First-principles data

Calculations on the lanthanum manganese silicide LaMnSi2 (Cmcm) (+1% (010) biaxial strain) with DFT (PBEsol) yield a longest distance from Mn to its first shell of neighbours of 2.392 Å and a strain normal to the (010) plane of -0.785 %.
With r2SCAN meta-GGA, we obtain for strontiofluorite (SrF2) (+1% (110) biaxial strain) a static dielectric constant of 6.8. Measurements on unstrained SrF2 (Fm-3m) find a static permittivity of 6.5 (300 K, 500 Hz to 100 GHz).
With DFT (PBE), we obtain for a 2D form of WSSe (remark: doubtful) an electron affinity of 4.07 eV.
With DFT-LDA, we obtain for ordered In2S2.5Se0.5 (C2) an elastic Debye temperature of 257.5 K.
With DFT (PBEsol), we obtain for GaB3N2P2 (Amm2) (under 4.5 GPa) a volume of 10.1 Å³ per atom.
Calculations on Li2BiSbO6 (R3) (-1.6% biaxial strain in the (0001) plane) with DFT (PBEsol) (remark: doubtful) yield a hole mass (harmonic mean over directions) of 4.088 m_e.
With GFN1-xTB (tight binding), we obtain for NbW2MoS8 (Pmm2) (+1% biaxial strain in the (010) plane) a volume of 17.2 Å³ per atom.
With DFT (PBEsol), we obtain for the molybdenum chromium oxide MoCrO6 (Amm2) a longest distance from Cr to its first shell of neighbours of 1.767 Å.
Calculations on ordered AgCl0.5Br0.5 (P3m1) with r2SCAN meta-GGA yield a theoretical smallest direct gap of 1.533 eV.
Calculations on the zinc selenide ZnSe ((111) plane strained biaxially by +2%, remaining dimensions unchanged) with GW (G₀W₀@LDA) yield a theoretical band gap of 1.55 eV. When unstrained ZnSe (F-43m) is measured, the band gap is 2.6 eV (300 K).
Calculations on Cd3Zn2O5 (I4/mmm) with DFT-LDA yield a volume of 11.6 Å³ per atom.
With HSE06 hybrid DFT, we obtain for a 2D form of ordered PbSnI3.5Br0.5 (strained +4% along both in-plane axes) a theoretical band gap of 2.63 eV.
With rSCAN, we obtain for the molybdenum ruthenium nitride MoRuN2 (P3m1) (under 10 GPa) a density of states within about 0.2 eV of the Fermi level of 0.611 states/eV per atom.
With SevenNet-l3i5 (machine-learned potential), we obtain for SnHfSiO6 (P2) (remark: without LO-TO splitting) a highest zone-center phonon of 1023 cm⁻¹.
With MACE-MPA-0+D3(BJ) (machine-learned potential), we obtain for Hf3PtS3Se5 (P3m1) a shear modulus (Hill average) of 21.70 GPa, a Young's modulus (Hill average) of 55.94 GPa, an elastic constant C11 of 128.3 GPa, an elastic constant C12 of 31.82 GPa, an elastic constant C13 of 16.69 GPa and an elastic constant C33 of 52.63 GPa.
With r2SCAN meta-GGA, we obtain for GaCdInO4 (R3m) a volume of 12.7 Å³ per atom.
With DFT (PBEsol), we obtain for the niobium zirconium silicide NbZr3Si4 (Pmmm) (in the unit cell of NbTi3Si4) a density of states within about 0.2 eV of the Fermi level of 0.464 states/eV per atom.
With HSE06 hybrid DFT, we obtain for a 2D form of ordered MoS1.5Te0.5 (remark: doubtful) an electron affinity of 3.51 eV.
With DFT (PBEsol), we obtain for Ga5AlSb6 (P3m1) a density of 5.362 g/cm³, a mean distance to the nearest neighbour of 2.644 Å, a lattice constant a of 4.308 Å, a lattice constant c of 21.31 Å and a mean distance from the Sb site to its 4 nearest neighbours of 2.647 Å.
Calculations on ordered Sn0.5Si0.125Ge0.375 (P3m1) (+3% (0001) biaxial strain) with DFT (PBEsol) yield a density of states within about 0.2 eV of the Fermi level of 0.105 states/eV per atom, an energy relative to the unstrained cell of 15.58 meV/atom and a mean in-plane stress, positive in tension of 2.990 GPa.
Calculations on Mg2H2GeO5 (Imm2) with PBE0@PBE yield a theoretical band gap of 6.33 eV.
Calculations on HfZr3S8 (I-42m) with DFT (PBEsol) (remark: doubtful: it includes the strain energy of another functional's geometry) yield a formation energy of -1.39 eV per atom.
With DFT (PBEsol), we obtain for the tungsten tin oxide WSnO4 (Pnna) (-1.2% (010) biaxial strain) a hole mass (harmonic mean over directions) of 1.087 m_e, an energy relative to the unstrained cell of 2.620 meV/atom and a mean in-plane stress, positive in tension of -2.252 GPa.
With r2SCAN meta-GGA, we obtain for ordered Cd0.5Zn0.5Te (P3m1) (+2% (0001) biaxial strain) an electron effective mass of 0.11 electron masses.
Calculations on Cd6ZnSTe6 (Cm) ((100) plane strained biaxially by +1%, remaining dimensions unchanged) with DFT (PBEsol) yield a mean distance to the nearest neighbour of 2.697 Å, a shortest distance from Cd to its first shell of neighbours of 2.548 Å and a longest distance from Cd to its first shell of neighbours of 2.838 Å.
Calculations on WZ AlAs with GLLB-SC yield a theoretical smallest direct gap of 3.114 eV. Experiment gives AlAs (F-43m) a smallest direct gap of 3.1 eV.
Calculations on the barium vanadium aluminum oxide Ba3V2AlO9 (Cm) with PBE+U yield a volume of 12.8 Å³ per atom.
With HSE06@PBE, we obtain for CaCO3 (Pnma) a theoretical band gap of 7.03 eV.
Calculations on Na8CrO6 (P63cm) with PBE+U yield a volume of 14.9 Å³ per atom.
Calculations on wurtzite InAs (P6_3mc) with DFT (PBE) (remark: without LO-TO splitting) yield a highest zone-center phonon of 201 cm⁻¹. Experiment gives InAs (P63mc) a highest zone-centre phonon of 217.2 cm⁻¹ (nanostructure, 78 K, Raman scattering).
Calculations on the potassium zinc manganese fluoride K2ZnMnF7 (Imma) with PBE+U yield a volume of 15.2 Å³ per atom.
With DFT (PBEsol), we obtain for the scandium indium aluminum nitride Sc3InAl2N6 (P3m1) (under 2 GPa) a theoretical smallest direct gap of 1.312 eV.